[PBEsol] SnMg₆As (Amm2): ρ_calc = 3.203 g/cm^3, average distance from each atom to its closest neighbor = 2.894 Å, lattice parameter a = 5.095 Å, unit cell dimension b = 5.979 Å, lattice parameter c = 11.55 Å, mean As-site bond distance (CN = 8) = 2.925 Å
[r2SCAN] B2 AlPd (Pm3̄m): ρ_calc = 7.793 g/cm^3, average distance from each atom to its closest neighbor = 2.643 Å, lattice parameter a = 3.052 Å, mean Pd-site bond distance (CN = 8) = 2.643 Å [measured: density 7.812 g/cm³ (cubic, phase stable above 1128 K, X-ray), a = 3.036 Å (β)]
[PBEsol] Cr₃TiS₆ (R3): ρ_calc = 4.175 g/cm^3, average distance from each atom to its closest neighbor = 2.330 Å, lattice parameter a = 5.788 Å, lattice parameter c = 16.30 Å, mean S-site bond distance (CN = 4) = 2.356 Å
[PBEsol] Pb₃SSeTe (I4mm): ρ_calc = 8.116 g/cm^3, average distance from each atom to its closest neighbor = 2.937 Å, lattice parameter a = 4.358 Å, lattice parameter c = 18.53 Å, average Pb-site bond length (first coordination sphere) = 3.066 Å
[PBEsol] antiperovskite SnCo₃C: ρ_calc = 9.368 g/cm^3, average distance from each atom to its closest neighbor = 2.053 Å, lattice parameter a = 3.792 Å, mean Co-site bond distance (CN = 2) = 1.896 Å [measured: a = 3.812 Å (298 K, powder X-ray diffraction)]
[LDA] Ni₃CoGe₈ (P4/mmm): ρ_calc = 7.719 g/cm^3, average distance from each atom to its closest neighbor = 2.416 Å, lattice parameter a = 3.946 Å, lattice parameter c = 11.28 Å, average Ge-site bond length (first coordination sphere) = 2.582 Å
[PBEsol] Sn2GeSiSe8 (Cmm2): ρ_calc = 5.436 g/cm^3, average distance from each atom to its closest neighbor = 2.516 Å, lattice parameter a = 8.743 Å, unit cell dimension b = 8.800 Å, lattice parameter c = 7.702 Å, average Se-site bond length (first coordination sphere) = 2.589 Å
[PBEsol] HfSi₅C₅Sn (P3m1): ρ_calc = 5.341 g/cm^3, average distance from each atom to its closest neighbor = 1.963 Å, lattice parameter a = 3.150 Å, lattice parameter c = 18.00 Å, mean Hf-site bond distance (CN = 4) = 2.764 Å
[r2SCAN] BAl2Sb3 (I-4m2): ρ_calc = 4.646 g/cm^3, average distance from each atom to its closest neighbor = 2.519 Å, lattice parameter a = 4.130 Å, lattice parameter c = 18.02 Å, mean B-site bond distance (CN = 4) = 2.413 Å
[PBE] GeHfO₃ (Pm3̄m): ρ_calc = 7.139 g/cm^3, average distance from each atom to its closest neighbor = 2.227 Å, lattice parameter a = 4.113 Å, mean Hf-site bond distance (CN = 6) = 2.056 Å
[PBEsol] AlAgGe (F4̄3m): ρ_calc = 6.008 g/cm^3, average distance from each atom to its closest neighbor = 2.651 Å, lattice parameter a = 6.121 Å, mean Ag-site bond distance (CN = 4) = 2.651 Å
[PBE] In₄CuZnO₈ (F4̄3m): ρ_calc = 6.462 g/cm^3, average distance from each atom to its closest neighbor = 2.095 Å, lattice parameter a = 9.029 Å, mean Cu-site bond distance (CN = 4) = 2.050 Å
[PBE] orthorhombic FeLaO₃ (remark: not the ground state): ρ_calc = 6.800 g/cm^3, average distance from each atom to its closest neighbor = 2.072 Å, lattice parameter a = 5.520 Å, unit cell dimension b = 7.792 Å, lattice parameter c = 5.513 Å, mean Fe-site bond distance (CN = 6) = 1.981 Å [measured: density 6.705 g/cm³ (orthorhombic perovskite, Pbnm, powder, XRD Rietveld refinement), a = 3.931 Å (perovskite, pseudo-cubic cell parameter, on the paper's own axes)]
[PBE] VZr₂HfS₈ (P4̄m2): ρ_calc = 4.676 g/cm^3, average distance from each atom to its closest neighbor = 2.524 Å, lattice parameter a = 4.342 Å, lattice parameter c = 12.59 Å, mean V-site bond distance (CN = 4) = 2.478 Å
[PBEsol] Cd₃HgS₂Te₂ (P3m1): ρ_calc = 6.030 g/cm^3, average distance from each atom to its closest neighbor = 2.618 Å, lattice parameter a = 4.364 Å, lattice parameter c = 28.62 Å, mean Cd-site bond distance (CN = 4) = 2.698 Å
[PBEsol] Ta4NbC5 (P-6m2): ρ_calc = 12.86 g/cm^3, average distance from each atom to its closest neighbor = 2.254 Å, lattice parameter a = 3.025 Å, lattice parameter c = 14.29 Å, mean C-site bond distance (CN = 6) = 2.256 Å
[PBEsol] CdZn₂SnO₄ (Pm): ρ_calc = 6.443 g/cm^3, average distance from each atom to its closest neighbor = 2.025 Å, lattice parameter a = 5.359 Å, unit cell dimension b = 3.337 Å, lattice parameter c = 6.195 Å, ∠(a, c) of the conventional cell = 97.84 degrees
[PBEsol] SbGa₂P₃ (Imm2): ρ_calc = 4.595 g/cm^3, average distance from each atom to its closest neighbor = 2.416 Å, lattice parameter a = 3.835 Å, unit cell dimension b = 13.91 Å, lattice parameter c = 4.798 Å, mean Sb-site bond distance (CN = 4) = 2.627 Å
[PBEsol] WC₂ (P6₂22): ρ_calc = 13.18 g/cm^3, average distance from each atom to its closest neighbor = 2.148 Å, lattice parameter a = 4.076 Å, lattice parameter c = 5.462 Å, mean C-site bond distance (CN = 10) = 2.276 Å
[rev-vdW-DF2] FeNiSeTe (Pmm2): ρ_calc = 6.833 g/cm^3, average distance from each atom to its closest neighbor = 2.388 Å, lattice parameter a = 3.665 Å, unit cell dimension b = 3.698 Å, lattice parameter c = 5.757 Å, mean Ni-site bond distance (CN = 8) = 2.518 Å
[PBE] Cu3Au-type Pd₃Mn: ρ_calc = 10.31 g/cm^3, average distance from each atom to its closest neighbor = 2.773 Å, lattice parameter a = 3.921 Å, mean Pd-site bond distance (CN = 12) = 2.773 Å
[r2SCAN] Nb₅P₆ (P6₃/mcm): ρ_calc = 5.772 g/cm^3, average distance from each atom to its closest neighbor = 2.506 Å, lattice parameter a = 6.082 Å, lattice parameter c = 11.68 Å, mean P-site bond distance (CN = 5) = 2.520 Å
[PBE] AgMgAsS3 (Cc): ρ_calc = 3.712 g/cm^3, average distance from each atom to its closest neighbor = 2.369 Å, lattice parameter a = 6.714 Å, unit cell dimension b = 11.37 Å, lattice parameter c = 7.745 Å, ∠(a, c) of the conventional cell = 113.4 degrees
[PBEsol] TiZrS₄ (P4̄m2): ρ_calc = 3.936 g/cm^3, average distance from each atom to its closest neighbor = 2.471 Å, lattice parameter a = 4.270 Å, lattice parameter c = 6.187 Å, mean S-site bond distance (CN = 2) = 2.471 Å
[PBEsol] TiSnLaKO₆ (F4̄3m): ρ_calc = 5.850 g/cm^3, average distance from each atom to its closest neighbor = 2.120 Å, lattice parameter a = 7.938 Å
[PBE] TaLuO₄ (C2): ρ_calc = 9.019 g/cm^3, average distance from each atom to its closest neighbor = 1.976 Å, lattice parameter a = 9.964 Å, unit cell dimension b = 11.72 Å, lattice parameter c = 7.145 Å, ∠(a, c) of the conventional cell = 132.1 degrees [measured: TaLuO4 (phase not stated): density 9.75 g/cm³]
[PBE] marcasite-type RuP₂: ρ_calc = 6.133 g/cm^3, average distance from each atom to its closest neighbor = 2.286 Å, lattice parameter a = 5.140 Å, unit cell dimension b = 5.922 Å, lattice parameter c = 2.900 Å, mean P-site bond distance (CN = 6) = 2.530 Å [measured: density 6.256 g/cm³ (loellingite, 298 K), a = 5.117, b = 5.891, c = 2.871 Å (diffraction, on the paper's own axes)]
[PBEsol] HfN (P6₃/mmc): ρ_calc = 14.00 g/cm^3, average distance from each atom to its closest neighbor = 2.253 Å, lattice parameter a = 3.127 Å, lattice parameter c = 5.393 Å, min. NN distance for Hf = 2.253 Å [measured: HfN (Fm-3m): density 14 g/cm³ (theoretical density)]
[PBE] KI (Fm-3m): ρ_calc = 2.978 g/cm^3, average distance from each atom to its closest neighbor = 3.591 Å, lattice parameter a = 7.181 Å, mean I-site bond distance (CN = 6) = 3.591 Å [measured: density 3.12 g/cm³ (cubic, 298 K), a = 7.066 Å]
[r²SCAN+D3(BJ)] Sn₄S₄SeTe₃ (Pm): ρ_calc = 5.170 g/cm^3, average distance from each atom to its closest neighbor = 2.560 Å, lattice parameter a = 6.694 Å, unit cell dimension b = 4.097 Å, lattice parameter c = 12.47 Å, ∠(a, c) of the conventional cell = 90.36 degrees
[PBEsol] zinc-blende WC: ρ_calc = 12.81 g/cm^3, average distance from each atom to its closest neighbor = 2.020 Å, lattice parameter a = 4.666 Å, min. NN distance for W = 2.020 Å [measured: WC (hexagonal, P-6m2): density 15630 kg/m³]
[PBE] CrMoN2 (R-3m) (remark: not the ground state): ρ_calc = 7.639 g/cm^3, average distance from each atom to its closest neighbor = 2.095 Å, lattice parameter a = 2.945 Å, lattice parameter c = 15.28 Å, mean Cr-site bond distance (CN = 6) = 2.064 Å